Simulation summary

Mg3Sc2Rh (P4/mmm) by LAK (remark: doubtful) → density of states N(E) averaged over approximately EF ± 0.2 eV 0.437 states/eV per atom
GeSnSSe (R-3m, No. 166) by DFT (PBEsol) (remark: without LO-TO splitting) → highest-frequency Γ mode without LO–TO splitting 233 cm^-1
hexagonal La2O3 (P-3m1), -3% uniaxial strain along [11-20] by DD-RSH-CAM → calculated band-gap energy 6.38 eV [experiment: unstrained La2O3 (P-3m1): band gap 6.0 eV (indirect, approximate)]
B20 MnSi (P213) by HSE06 hybrid DFT (remark: doubtful; without LO-TO splitting) → highest-frequency Γ mode without LO–TO splitting 417 cm^-1 [experiment: highest zone-centre phonon 450.9 cm⁻¹ (B20 cubic, single crystal, 40 K, inelastic neutron scattering)]
NbNiPt (C2/c, No. 15) by PET-MAD-S 1.6 (machine-learned potential) (remark: without LO-TO splitting) → highest-frequency Γ mode without LO–TO splitting 288 cm^-1
CdAs2 (cadmium diarsenide) (I4_122, No. 98), (110) in-plane biaxial strain of -3% by HSE06 hybrid DFT → lattice parameter along the a axis 8.017 Å, cell length c 4.565 Å, density ρ 5.944 g/cm³, avg. NN distance rNN 2.506 Å, minimum first-shell distance around As 2.418 Å, largest As–ligand distance in the first coordination shell 2.700 Å [experiment: unstrained CdAs2 (I4122): density 5.8 g/cm³ (directly measured); unstrained CdAs2 (tetragonal, I4122): a = 7.954, c = 4.678 Å (300 K)]
Cu3InRh2O6 (C2/m, No. 12) by DFT (PBEsol) → Rh–neighbour distance averaged over the 6 closest atoms 2.046 Å, In–neighbour distance averaged over the 6 closest atoms 2.165 Å
AuOCl (gold(III) oxide chloride) (P-1, No. 2) by HSE06+D3(BJ) → calculated direct gap Eg,dir 1.839 eV
B3N2P (I-4m2) by GFN1-xTB (tight binding) → calculated direct gap Eg,dir 3.949 eV
Pb2Cd2S3Se (R-3m, No. 166), applied [1-100]–[0001] shear of +1.2% by PET-MAD-S 1.6 (machine-learned potential) → lowest zone-center optical phonon frequency (negative if imaginary) 42.47 cm^-1
GaAsO3 (R3m) by HSE06 hybrid DFT (remark: doubtful: it includes the strain energy of another functional's geometry) → ΔHf -1.49 eV/atom
Sr2ThCu2S5 (C2/m, No. 12) by HSE06 hybrid DFT → calculated band-gap energy 1.91 eV
ScGe (Pnma) by DFT (PBEsol) → calculated band-gap energy 0.00 eV
CaAg2GeS4 (I222), +1.5% uniaxial strain along [100] by DFT (PBEsol) (remark: without LO-TO splitting) → highest-frequency Γ mode without LO–TO splitting 383 cm^-1
PdAg (P-6m2) by r2SCAN meta-GGA → lattice parameter along the a axis 2.817 Å, cell length c 4.653 Å, density ρ 11.13 g/cm³, avg. NN distance rNN 2.817 Å
Ca2FeO3 (P-3m1, No. 164) by r2SCAN meta-GGA → ΔHf -2.53 eV/atom
TlGaSSe (C2/m, No. 12), [100] axis strained uniaxially by +1.5% by SCAN+rVV10 → E_strain 0.908 meV/atom, σ (uniaxial, tension positive) 0.617 GPa
Sr2Al3GaS4Se4 (Pm, No. 6) by PET-OMat-S (machine-learned potential) → Voigt–Reuss–Hill shear modulus 19.21 GPa, polycrystalline Young's modulus (Hill) 48.11 GPa, max. Γ phonon freq. (computed cell) 462.0 cm^-1, formation energy referenced to the Cccm phases of SrGa2S2Se2 and SrAl2S2Se2 0.423 meV/atom, Poisson's ratio (Voigt–Reuss–Hill average) 0.252, polycrystalline longitudinal sound velocity 4.065 km/s
MgCdO2 (Pmmn) by r2SCAN+rVV10 (remark: doubtful: it includes the strain energy of another functional's geometry) → ΔHf -2.13 eV/atom
Cu2InAlS4 (I-42m, No. 121), [001] axis strained uniaxially by -1.5% by DFT (PBEsol) → E_strain 0.736 meV/atom, σ (uniaxial, tension positive) -0.803 GPa
Ba2As2O7 (Imma) by WC (remark: doubtful: it includes the strain energy of another functional's geometry) → ΔHf -1.77 eV/atom
B11 TiAg (P4/nmm), +2.4% shear strain between [100] and [001] by MACE-MPA-0 (machine-learned potential) → E_strain 1.715 meV/atom, τ 1.300 GPa
Mg2KGaS4 (I-42m) by r2SCAN meta-GGA → atomic volume 23.2 A^3/atom
LuIr (P6_3/mmc, No. 194), [0001] axis strained uniaxially by +2.4% by DFT (PBEsol) → atomic volume 21.1 A^3/atom [experiment: unstrained LuIr (Pm-3m): volume 18.50 Å³/atom (diffraction)]